First-principles data

According to EV93, zinc metavanadate (Amm2) (ε$_{biax}$ = +1% in the (001) plane) has a mean high-frequency relative permittivity of 3.931 and a long-wavelength refractive index n$_{∞}$ averaged over polarisation directions of 1.983.

According to DFT (r2SCAN), CaRb$_{2}$ClI$_{3}$ (Immm) has a mean high-frequency relative permittivity of 2.831 and a long-wavelength refractive index n$_{∞}$ averaged over polarisation directions of 1.683.

At the DFT (r2SCAN) level, TlCs$_{2}$PO$_{4}$ (Imm2) shows a mean high-frequency relative permittivity of 3.114 and a long-wavelength refractive index n$_{∞}$ averaged over polarisation directions of 1.765.

According to DFT-PBEsol, Ga$_{2}$Ag$_{2}$TeS$_{3}$ (C2) (remark: doubtful) has a mean high-frequency relative permittivity of 8.797 and a long-wavelength refractive index n$_{∞}$ averaged over polarisation directions of 2.966.

At the r²SCAN+D3(BJ)-ATM level, GaLaOSe$_{2}$ (Pbcm) shows a mean high-frequency relative permittivity of 7.337 and a long-wavelength refractive index n$_{∞}$ averaged over polarisation directions of 2.709.

At the DFT-PBEsol level, Hg$_{2}$Mg$_{4}$Se$_{4}$TeS (Cm) (remark: doubtful) shows a mean high-frequency relative permittivity of 6.956 and a long-wavelength refractive index n$_{∞}$ averaged over polarisation directions of 2.637.

At the r²SCAN+D3(BJ) level, ScYNaKTe$_{4}$ (P2/m) (remark: doubtful) shows a mean high-frequency relative permittivity of 6.835 and a long-wavelength refractive index n$_{∞}$ averaged over polarisation directions of 2.614.

At the EV93 level, YRbSTe (R3m) (at the lattice parameters of CsYSTe) shows a mean high-frequency relative permittivity of 5.249, a long-wavelength refractive index n$_{∞}$ averaged over polarisation directions of 2.291 and a birefringence (n$_{e}$ − n$_{o}$) of -0.341.

At the DFT-PBEsol level, Sr4In6O12Te (I-43m) (remark: doubtful) shows a mean high-frequency relative permittivity of 3.601 and a long-wavelength refractive index n$_{∞}$ averaged over polarisation directions of 1.898.

According to DFT (r2SCAN), AuPbSnI$_{7}$ (P1) (remark: doubtful) has a mean high-frequency relative permittivity of 7.147 and a long-wavelength refractive index n$_{∞}$ averaged over polarisation directions of 2.673.

At the DFT-PBEsol level, Cd$_{2}$Mg$_{2}$SeS$_{3}$ (Imm2) shows a mean high-frequency relative permittivity of 7.769 and a long-wavelength refractive index n$_{∞}$ averaged over polarisation directions of 2.787.

According to DFT-PBEsol, TaSrNO$_{2}$ (P4mm) (remark: doubtful) has a mean high-frequency relative permittivity of 5.947 and a long-wavelength refractive index n$_{∞}$ averaged over polarisation directions of 2.439.

At the AK13 level, NaAcSbH (P-6m2) (remark: doubtful) shows a mean high-frequency relative permittivity of 8.995 and a long-wavelength refractive index n$_{∞}$ averaged over polarisation directions of 2.999.

According to DFT-PBEsol, SnCa$_{2}$Te$_{3}$ (Immm) (uniaxial strain ∥ [010]: -1%) (remark: doubtful) has a mean high-frequency relative permittivity of 12.70 and a long-wavelength refractive index n$_{∞}$ averaged over polarisation directions of 3.563.

At the DFT (LDA) level, LiRbCl$_{2}$ (P4/nmm) shows a mean high-frequency relative permittivity of 2.620, a long-wavelength refractive index n$_{∞}$ averaged over polarisation directions of 1.619 and a birefringence (n$_{e}$ − n$_{o}$) of -0.020.

At the r²SCAN+D3(BJ) level, SnHf$_{2}$GeO$_{8}$ (C222) shows a mean high-frequency relative permittivity of 3.866 and a long-wavelength refractive index n$_{∞}$ averaged over polarisation directions of 1.966.

According to SOGGA, GaZn$_{2}$LiS$_{4}$ (I-42m) (under 10 GPa pressure) has a mean high-frequency relative permittivity of 5.695, a long-wavelength refractive index n$_{∞}$ averaged over polarisation directions of 2.386 and a birefringence (n$_{e}$ − n$_{o}$) of 0.021.

According to DFT (LDA), lutetium(III) fluoride (Pm-3m) (initial structure: R-3c) has a mean high-frequency relative permittivity of 2.046, a long-wavelength refractive index n$_{∞}$ averaged over polarisation directions of 1.431 and a birefringence (n$_{e}$ − n$_{o}$) of 0.000. Measurements on LuF3 (Pnma) find an electronic permittivity of 2.453 (along c, 295 K, polarized infrared reflectance) and a refractive index of 1.525 (at 589 nm, only one index listed).

According to DFT-PBEsol, ScPOTeSe$_{2}$ (P1) (remark: doubtful) has a mean high-frequency relative permittivity of 9.052 and a long-wavelength refractive index n$_{∞}$ averaged over polarisation directions of 3.009.

According to DFT-PBEsol, Ga$_{4}$InP$_{5}$ (R3m) (uniaxial [0001] strain of +2%, laterally clamped) (remark: doubtful) has a mean high-frequency relative permittivity of 11.13 and a long-wavelength refractive index n$_{∞}$ averaged over polarisation directions of 3.336.

According to DFT-PBEsol, Ag$_{2}$MgSiSSe$_{3}$ (Cm) (remark: doubtful) has a mean high-frequency relative permittivity of 7.241 and a long-wavelength refractive index n$_{∞}$ averaged over polarisation directions of 2.691.

According to DFT (r2SCAN), CaSr$_{2}$SSe$_{2}$ (C2/c) has a mean high-frequency relative permittivity of 4.679 and a long-wavelength refractive index n$_{∞}$ averaged over polarisation directions of 2.163.

According to DFT-PBEsol, Nb$_{2}$TaLiO$_{8}$ (Cm) has a mean high-frequency relative permittivity of 4.839 and a long-wavelength refractive index n$_{∞}$ averaged over polarisation directions of 2.200.

According to DFT-PBEsol, Ca$_{4}$AsSeSCl (I-4m2) (uniaxial [100] strain of +1%, laterally clamped) (remark: doubtful) has a mean high-frequency relative permittivity of 6.141 and a long-wavelength refractive index n$_{∞}$ averaged over polarisation directions of 2.478.

According to DFT (r2SCAN), CdZn$_{2}$MgS$_{3}$Se (Cm) has a mean high-frequency relative permittivity of 5.212 and a long-wavelength refractive index n$_{∞}$ averaged over polarisation directions of 2.283.

According to r²SCAN+D3(BJ)-ATM, MgCdGe2P3As (P1) has a mean high-frequency relative permittivity of 9.995 and a long-wavelength refractive index n$_{∞}$ averaged over polarisation directions of 3.161.

According to DFT-PBEsol, Zn$_{3}$CaTe$_{4}$ (P-4m2) (remark: doubtful) has a mean high-frequency relative permittivity of 7.756 and a long-wavelength refractive index n$_{∞}$ averaged over polarisation directions of 2.785.

At the DFT-PBEsol level, LiIrSe2 (No. 166) (-1.5% (11-20) biaxial strain) (remark: doubtful) shows a mean high-frequency relative permittivity of 14.47 and a long-wavelength refractive index n$_{∞}$ averaged over polarisation directions of 3.804.

According to DFT-PBEsol, OsRb$_{2}$O$_{2}$F$_{4}$ (C2/m) (remark: doubtful) has a mean high-frequency relative permittivity of 2.675 and a long-wavelength refractive index n$_{∞}$ averaged over polarisation directions of 1.635.

At the DFT-PBEsol level, Sr$_{2}$SiGeN$_{4}$ (I-4) shows a mean high-frequency relative permittivity of 5.482, a long-wavelength refractive index n$_{∞}$ averaged over polarisation directions of 2.341 and a birefringence (n$_{e}$ − n$_{o}$) of -0.098.

According to r²SCAN+D3(BJ), Bi2In2SO5 (P1) has a mean high-frequency relative permittivity of 6.177 and a long-wavelength refractive index n$_{∞}$ averaged over polarisation directions of 2.485.

According to DFT-PBEsol, NaRbS (P4/nmm) has a mean high-frequency relative permittivity of 3.677, a long-wavelength refractive index n$_{∞}$ averaged over polarisation directions of 1.918 and a birefringence (n$_{e}$ − n$_{o}$) of 0.008.